{"formula": "Al2GaGe", "sg": "R3m", "xc": "DFT-LDA", "cell volume per atom [Å3/atom]": 18.2}
{"formula": "MnCd2S3", "sg": "P63mc", "case": "+2% (11-20) biaxial strain", "xc": "DFT (PBEsol)", "remark": "not the ground state", "cell volume per atom [Å3/atom]": 23.9}
{"formula": "Rb3Li2I5", "sg": "Immm", "xc": "r2SCAN+D3(BJ)-ATM", "cell volume per atom [Å3/atom]": 37.8}
{"formula": "ordered Mg0.5Zn0.5Y", "sg": "P4/mmm", "xc": "DFT (PBEsol)", "cell volume per atom [Å3/atom]": 24.2}
{"formula": "Bi2Pd4Zr3As2", "sg": "I-42m", "xc": "r2SCAN meta-GGA", "cell volume per atom [Å3/atom]": 22.2}
{"formula": "Ge4SSe3", "sg": "R-3m", "xc": "r2SCAN meta-GGA", "cell volume per atom [Å3/atom]": 21.5}
{"formula": "ordered Ga2.5Al0.5N2As", "sg": "P3m1", "xc": "r2SCAN meta-GGA", "cell volume per atom [Å3/atom]": 14.5}
{"formula": "4H-zinc sulfide", "case": "external pressure of 5 GPa", "xc": "Stillinger-Weber (force field)", "cell volume per atom [Å3/atom]": 18.9, "lab value": "ZnS (4-layer polytype, P63mc) at ambient pressure: volume = 19.81 Å³/atom (diffraction)"}
{"formula": "CaLa2InS", "sg": "P4/mmm", "xc": "SevenNet-0 (machine-learned potential)", "cell volume per atom [Å3/atom]": 32.2}
{"formula": "anti-La2O3-type magnesium nitride", "xc": "HSE06 hybrid DFT", "cell volume per atom [Å3/atom]": 11.4}
{"formula": "CuTiB", "sg": "Cmcm", "case": "-1.5% (001) biaxial strain", "xc": "HSE06 hybrid DFT", "cell volume per atom [Å3/atom]": 10.6}
{"formula": "NiCo3Ta2", "sg": "R-3m", "xc": "HSE06 hybrid DFT", "cell volume per atom [Å3/atom]": 12.4}
{"formula": "HfZrNbTe6", "sg": "P3m1", "xc": "r2SCAN+rVV10", "cell volume per atom [Å3/atom]": 29.5}
{"formula": "Sn2Cu2PdAg3", "sg": "Amm2", "xc": "TM", "cell volume per atom [Å3/atom]": 16.3}
{"formula": "Hg5S3SeTe", "sg": "R3m", "xc": "MACE-MPA-0 (machine-learned potential)", "cell volume per atom [Å3/atom]": 29.8}
{"formula": "Si2GeSn", "sg": "P3m1", "xc": "PET-OMat-S (machine-learned potential)", "cell volume per atom [Å3/atom]": 24.7}
{"formula": "Ni2CuAl", "sg": "P4/mmm", "xc": "r2SCAN meta-GGA", "cell volume per atom [Å3/atom]": 11.2}
{"formula": "GdSiO", "sg": "C2/m", "case": "+1% uniaxial strain parallel to [11-20]", "xc": "DFT (PBEsol)", "cell volume per atom [Å3/atom]": 17.4}
{"formula": "GaGe2SbSe5", "sg": "P3m1", "xc": "optPBE-vdW", "cell volume per atom [Å3/atom]": 25.6}
{"formula": "GeBi2Te4", "sg": "R-3m", "xc": "rVV10", "cell volume per atom [Å3/atom]": 33.9, "lab value": "volume = 29.61 Å³/atom (diffraction)"}
{"formula": "RhSrGe3", "sg": "I4mm", "case": "external pressure of 5 GPa", "xc": "HSE06 hybrid DFT", "cell volume per atom [Å3/atom]": 19.0}
{"formula": "ordered Hg0.25Zn0.75S0.25Te0.75", "sg": "P3m1", "case": "+0.8% (10-10) biaxial strain", "xc": "PBEsol+U", "cell volume per atom [Å3/atom]": 26.9}
{"formula": "strontium diazenide (SrN2)", "sg": "I4/mmm", "xc": "GAM", "cell volume per atom [Å3/atom]": 16.0}
{"formula": "ordered K0.5Na0.5AlSi", "sg": "P4mm", "xc": "DFT (PBEsol)", "cell volume per atom [Å3/atom]": 22.8}
{"formula": "stannite copper manganese tin selenide", "sg": "I-42m", "xc": "r2SCAN meta-GGA", "cell volume per atom [Å3/atom]": 23.7}
{"formula": "MgAu3", "sg": "I4/mmm", "xc": "EAM (force field)", "cell volume per atom [Å3/atom]": 17.6, "lab value": "MgAu3 (Cmcm): volume = 16.92 Å³/atom (diffraction)"}
{"formula": "CH3Cl", "sg": "Cmc21", "case": "external pressure of 6 GPa", "xc": "HSE06+D3", "cell volume per atom [Å3/atom]": 9.0}
{"formula": "Ca2BaPAs", "sg": "P4mm", "xc": "DFT-LDA", "cell volume per atom [Å3/atom]": 33.8}
{"formula": "ordered PtS0.5Se1.5", "sg": "Cm", "case": "external pressure of 4 GPa", "xc": "HSE06+D3(BJ)", "cell volume per atom [Å3/atom]": 17.6}
{"formula": "Ti4Cd3Hg", "sg": "I4/mmm", "xc": "r2SCAN meta-GGA", "cell volume per atom [Å3/atom]": 18.6}
{"formula": "A15 SnMo3", "case": "-1.6% (110) biaxial strain", "xc": "r2SCAN+SOC", "cell volume per atom [Å3/atom]": 16.2}
{"formula": "InCaGeH", "sg": "P3m1", "xc": "DFT (PBEsol)", "cell volume per atom [Å3/atom]": 19.6}